DFT results

DFT-r2SCAN gives titanium nickel germanide (TiNiGe) [Pnma, #62] a calculated density of 7.236 g/cm3, a mean nearest-neighbour (NN) spacing of 2.436 Å, a lattice parameter a of 6.230 Å, a unit cell dimension b of 3.722 Å, a unit-cell edge length c of 7.093 Å and an average distance from Ge to its 9 nearest neighbors of 2.520 Å. When it is measured, the density is 7.11 g/cm³ (NiTiSi type, 293 K, X-ray density, X-ray diffraction) and a = 6.244, b = 3.747, c = 7.147 Å (powder, experimental cell quoted from ICSD 53862, on the paper's own axes).